Formula & Space group & Theory & Remark & Result & measured \\
\hline
low-temperature argyrodite Ag8SnSe6 & - & hybrid DFT (HSE06) & it relaxed far from the starting structure & lattice constant a 8.055 Å; lattice constant b 7.920 Å; length of lattice vector c 11.133 Å & a = 11.07 Å (β', 298 K, on the paper's own axes) \\
NdN & Fm-3m & PBE+D3 & - & lattice constant a 5.129 Å & a = 5.1 Å (diffraction) \\
Na1 P2 S6 Yb1 & No. 2 & DFT (r2SCAN) & - & formation energy per atom -0.98 eV atom⁻¹ & - \\
hexagonal Mn3Ge & - & hybrid DFT (HSE06) & - & lattice constant a 5.755 Å; length of lattice vector c 4.539 Å & a = 5.36, c = 4.32 Å (hexagonal DO19) \\
orthoferrite TmFeO3 & - & revPBE+D3 & 4f moments left out & Fe spin moment 3.54 Bohr magnetons & - \\
C14 YOs2 & P63/mmc & revPBE+D3 & - & Os spin moment 0.00 Bohr magnetons & - \\
alpha-MnSO4 & - & PBE+D3 & D3 may have made this false & Mn spin moment 4.11 Bohr magnetons & ordered moment = 4.8 μB (for Mn, 4.2 K, neutron powder diffraction) \\
In2 Te3 & No. 44 & r2SCANh & - & volume per atom 37.1 A^3/atom & In2 Te3 (F-43m): volume = 35.18 Å³/atom (diffraction) \\